First-principles data

r2SCAN+rVV10 predicts that K3NaMg6Sn2O12 [C2/m] has a formation energy of -2.44 eV per atom. r2SCAN meta-GGA gives BaCaCs4H8 [Cmmm, No. 65] a magnetic moment of 0.00 μ_B/atom. r2SCAN+rVV10 gives AlC3Y3 [P63/m, No. 176] an incompressibility of 116 GPa. r2SCAN meta-GGA gives AlScTe [P4/nmm, No. 129] an average volume per atom of 23.1 Å³/atom. r2SCAN meta-GGA predicts that Cd4Be3Si3O12Te [P-43n] has a calculated density of 4.61 g/cm^3, an energy relative to competing phases of -26 meV atom⁻¹ and a crystal binding energy relative to isolated atoms of 5.27 eV per atom. r2SCAN meta-GGA predicts that the (211) surface of LiPt4Sn7 [P-43m] has an E_surf of 0.85 J m-2. r2SCAN meta-GGA gives Al17Co6Fe2Ge3 [Amm2, No. 38] a calculated density of 5.00 g/cm^3, an energy relative to competing phases of 44 meV atom⁻¹, a crystal binding energy relative to isolated atoms of 4.24 eV per atom and a D(EF) of 0.19 per eV per atom. DD-RSH-CAM with spin-orbit coupling predicts that AcLiMo6S2Se6 [P1, No. 1] has a calculated energy gap of 1.53 eV. HSE06 hybrid DFT predicts that GdO6SnTa [P21/c, No. 14] has a calculated smallest direct band-gap energy Eg,dir of 4.65 eV. r2SCAN meta-GGA gives B10BeC4 [C2, No. 5] a rigidity modulus of 215 GPa and an elastic modulus (E) of 491 GPa. HSE06 hybrid DFT predicts that Sr2PtO4 [Pbca] has a calculated energy gap of 2.04 eV. r2SCAN meta-GGA predicts that Ir2Ni4O16PdPt [Cmm2, No. 35] has an average volume per atom of 10.1 Å³/atom. PBEsol ΔSCF, scaled to measurement gives Al11BLa12O48Sc8 [I-4, No. 82] (site: La1) an estimated energy of the first Ce³⁺ 4f–5d absorption band of 2.21 eV. r2SCAN+rVV10 predicts that B3LiNaSi [R-3m, No. 166] has a Wulff-averaged surface energy of 0.74 J m-2, a largest {hkl} Wulff area fraction of 68 %, an equilibrium morphology flatness of 3.89, a crystal elongation from the Wulff construction of 1, a Wulff crystal sphericity of 0.67 and a ΔEf (5 nm particle) of -0.058 eV per atom. vdW-DF-cx gives Nb3Se8W (0001) [P63/mmc, No. 194] a vacuum work function of 5.64 eV. r2SCAN meta-GGA predicts that the (10-10) surface of CaIr2P2 [P3221] (remark: may be polar) has an E_surf of 1.36 J m-2. r2SCAN meta-GGA predicts that Al3Hf6Pd4Pt4Sn3 [P-4m2, No. 115] has an average volume per atom of 19.1 Å³/atom. r2SCAN meta-GGA predicts that AlCoTa2W6 [Cmmm, No. 65] has a magnetic moment of 0.00 μ_B/atom. r2SCAN meta-GGA gives MgNi18In4SnN6 [C2/m] a magnetic moment of 0.00 μ_B/atom. r2SCAN meta-GGA gives Cu4GeNi [P21/m, No. 11] a magnetic moment of 0.00 μ_B/atom. r2SCAN meta-GGA predicts that NaCo8Al6Bi2 [P4/mmm] has a site magnetic moment (max.) of 0.84 μB, a net magnetization of 0.00 T, a modulus of the electron spin polarization P(EF) of 0.00 % and an energy by which FM order is favored over the best competing order of -16.7 meV per magnetic atom. r2SCAN meta-GGA predicts that C3Sc2Tl4Zr2 [P-3m1, No. 164] has a magnetic moment of 0.00 μ_B/atom. r2SCAN+rVV10 predicts that Ga2NaPt (0 1 1) [Pnma, No. 62] has an E_surf of 0.85 J m-2. HSE06 hybrid DFT gives Tm2Hf2O7 [Ama2] (remark: without LO-TO splitting) a top zone-centre optical mode of 833 1/cm.